Calculated properties

crystal; space group; system; functional; remark; result; experiment
In3GaP4; I212121, no. 24; neutral missing In atom (site 2 of 3), periodic cell with 32 atoms; PBEsol; doubtful: the moment doesn't fit the electron count, so bands are partly filled on this k-mesh; "cell spin magnetic moment 0.531 μB; highest spin magnetic moment among all atomic sites 0.063 μB"; -
LiLa2FeO6; R-3; Zn substituting for Fe, 1 in 4; HSE06; not the ground state; "cell spin magnetic moment 12 μB; highest spin magnetic moment among all atomic sites 2.711 μB"; -
beta-MoSi2; P6222; -; rSCAN; -; atomic volume 13.3 A^3/atom; MoSi2 (I4/mmm): volume = 13.42 Å³/atom (diffraction)
Sr2MgSn; Fm-3m; (110) surface, 8.5 Å film; r²SCAN+D3(BJ)-ATM; -; surface energy per unit area 0.65 J m-2; -
indium antimonide-IV; Cmcm, no. 63; Si replacing In (site 1 of 2), 1-in-12 replacement; PBEsol; doubtful; substitutional energy 0.96 eV; -
Fe2CrCSn; P4/mmm, no. 123; -; AM05; -; "density of states N(E) averaged over approximately EF ± 0.4 eV 0.960 states/eV per atom; spin polarisation near the Fermi level -19.71 %; highest spin magnetic moment among all atomic sites 1.197 μB"; -
Ag3Zn4Al4; P-1, no. 2; (100) slab, t_film = 14.1 Å; HSEsol; -; theoretical bandgap 0.00 eV; -
Ag8SeTe3; P1, no. 1; Br replacing Te (site 1 of 3), 1-in-6 replacement; r²SCAN+D4; -; theoretical energy gap between occupied and unoccupied states 0.000 eV; -
GdNi3PdIn; R3m, no. 160; -; r²SCAN; -; atomic volume 15.4 A^3/atom; -
hexagonal tungsten disilicide; P6222, no. 180; Au replacing Si, 1-in-18 replacement; r²SCAN+rVV10; -; theoretical energy gap between occupied and unoccupied states 0.000 eV; -
monoclinic aluminum niobate; -; (110) slab, t_film = 7.2 Å; LDA; -; theoretical bandgap 3.73 eV; -
WMo3S4Se2Te2; P3m1; neutral Se vacancy (site 2 of 2), 36-atom cell; HSE06+D3(BJ); -; theoretical energy gap between occupied and unoccupied states 0.069 eV; -
Zr5Ga2Sb; Fmmm, no. 69; Ge replacing Sb, 1-in-4 replacement; optB88-vdW; -; density of states N(E) averaged over approximately EF ± 0.4 eV 1.165 states/eV per atom; -
Ga8TeSe5S2; P1, no. 1; neutral Te antisite on the Ga site (site 6 of 8), 32 atoms per supercell, pure elements as reference; HSE06+D3(BJ); doubtful: it includes the strain energy of another functional's geometry; E_form 2.86 eV; -
Zr2AuAg; P4mm; neutral Zr-on-Au antisite, 32-atom cell, from the pure elements; HSE06; doubtful: it includes the strain energy of another functional's geometry; E_form 2.62 eV; -
CsK3V4N8; P-4m2, no. 115; -; mBJ; -; conduction-band effective mass 0.30 m0; -
Y6Bi2SbO6; Fmmm; -; r²SCAN; -; atomic volume 20.0 A^3/atom; -
Sc2AgGa2; C2/m, no. 12; (010) slab, t_film = 4.2 Å; HSE06; -; density of states N(E) averaged over approximately EF ± 0.2 eV 0.601 states/eV per atom; -
MgCdSe2; P3m1, no. 156; neutral missing Se atom (site 6 of 6), 48 atoms per supercell, pure elements as reference; HSE06; doubtful: it includes the strain energy of another functional's geometry; E_form 4.47 eV; -
SnMoS3Se; C2/m; sheet, 1 layer; HISS; doubtful; E_vac − E_VBM 6.39 eV; -
Y5LuRu4Ni2; I4/mmm, no. 139; -; PET-OMat-S (machine-learned potential); -; "polycrystalline shear modulus in the Voigt-Reuss-Hill approximation 40.42 GPa; Hill Young's modulus EH 106.9 GPa; highest Γ-point phonon frequency of the simulation cell 200.1 cm^-1; Y3Ru2Ni–Lu3Ru2Ni mixing energy (P4/mmm endmembers as reference) 0.543 meV atom⁻¹; Poisson's ratio νH in the Hill approximation 0.322; polycrystalline P-wave velocity 4.345 km s⁻¹"; -
Ag5Cu; Cm; (010) surface, 4.2 Å film; HSE06; doubtful: it includes the strain energy of another functional's geometry; surface energy per unit area 0.92 J m-2; -
YPd2Al; P63/mmc, no. 194; Cd replacing Al, 1-in-8 replacement; r²SCAN; -; substitutional energy 0.89 eV; -
trirutile Ta2VO6; -; -; r²SCAN+rVV10; not the ground state; highest spin magnetic moment among all atomic sites 2.212 μB; -